Computed values

ordered Sr0.75Ca0.25O [Pm-3m] by HSE06+BSE → refractive index at 589 nm with excitons 1.980
RbZn2I5 [C2] by HSE06+BSE → refractive index at 589 nm with excitons 2.161
Sc2Ti2O7 [Fd-3m] by HSE06+BSE → refractive index at 589 nm with excitons 2.423
double perovskite MgLa2GeO6, -3% biaxial strain in the (0001) plane, other dimensions held by HSE06+BSE → refractive index at 589 nm with excitons 2.140
ordered Cs0.25Li0.75TaO3 [Im-3] by HSE06+BSE → refractive index at 589 nm with excitons 2.530
ZnAl2SnO6 [R3], R3 order with 100% unlike pairs by HSE06+BSE → refractive index at 589 nm with excitons 1.911
Mg6SnO8 [Fm-3m], +1.5% biaxial strain in the (001) plane, other dimensions held by HSE06+BSE → refractive index at 589 nm with excitons 1.849
Ca2H3Br [P-3m1] by HSE06+BSE → refractive index at 589 nm with excitons 2.411
LaLuAl2O6 [P4/mmm] by HSE06+BSE → refractive index at 589 nm with excitons 2.166
CdGeTeO6 [P312] by G0W0+BSE → refractive index at 589 nm with excitons 1.907
ordered Ge1.5Si1.5N4 [R3], +1.5% uniaxial strain along [0001] by G0W0+BSE → refractive index at 589 nm with excitons 2.183
Be3N2 [P6_3/mmc], -1.5% biaxial strain in the (0001) plane by HSE06+BSE → refractive index at 589 nm with excitons 2.207
NaYO2 [R-3m] by HSE06+BSE → refractive index at 589 nm with excitons 1.994
Ba2BiTaO6 [R-3], +3.6% shear strain between [1-100] and [0001] by HSE06+BSE → refractive index at 589 nm with excitons 2.456
anticotunnite Li2O, +3% biaxial strain in the (100) plane by HSE06+BSE → refractive index at 589 nm with excitons 1.877 [measured: unstrained Li2O (Fm-3m): refractive index 1.644 (at 589 nm, handbook value)]
SnSiO4 [P312], P312 order with 12% unlike pairs by HSE06+BSE → refractive index at 589 nm with excitons 1.691
AlPO4 [Cmcm] by G0W0+BSE → refractive index at 589 nm with excitons 1.692 [measured: AlPO4 (berlinite, P3121): refractive index 1.524 (at 589 nm)]
Pb2AlNbO6 [Fm-3m] by HSE06+BSE → refractive index at 589 nm with excitons 2.657
Nb2O5 [P-1], at 12 GPa by G0W0+BSE → refractive index at 589 nm with excitons 2.584 [measured: Nb2O5 (B, C2/c) at ambient pressure: refractive index 2.64 (at 632.8 nm)]
InAlO3 [R3c], -1% biaxial strain in the (10-10) plane by G0W0+BSE → refractive index at 589 nm with excitons 1.942
CaZn2O3 [Immm] by HSE06+BSE → refractive index at 589 nm with excitons 2.101
CaAt2 [P-3m1] by HSE06+BSE → refractive index at 589 nm with excitons 2.369
YLuAl2O6 [P-3m1], -1% uniaxial strain along [1-100] by HSE06+BSE → refractive index at 589 nm with excitons 1.979
Pb2Zr3O8 [C2/m], +1% biaxial strain in the (010) plane by HSE06+BSE → refractive index at 589 nm with excitons 2.291
CaK2Se2 [P-3m1] by HSE06+BSE → refractive index at 589 nm with excitons 2.530
CsK2Cl3 [P-3m1] by G0W0+BSE → refractive index at 589 nm with excitons 1.597
LiYbO2 [I4_1/amd] by HSE06+BSE → refractive index at 589 nm with excitons 1.964
NaBaPbNbO6 [F-43m] by HSE06+BSE → refractive index at 589 nm with excitons 2.321
rhombohedral BiAlO3 [R3c], +2% biaxial strain in the (10-10) plane by G0W0+BSE → refractive index at 589 nm with excitons 2.470
CaSnCl4 [C2/m], +2.4% biaxial strain in the (100) plane by HSE06+BSE → refractive index at 589 nm with excitons 2.207
CsLi2I3 [P-4m2] by HSE06+BSE → refractive index at 589 nm with excitons 2.045
LiLa2AgO2Se2 [P-4m2], on the lattice of LiLa2AgO2S2 by HSE06+BSE → refractive index at 589 nm with excitons 2.643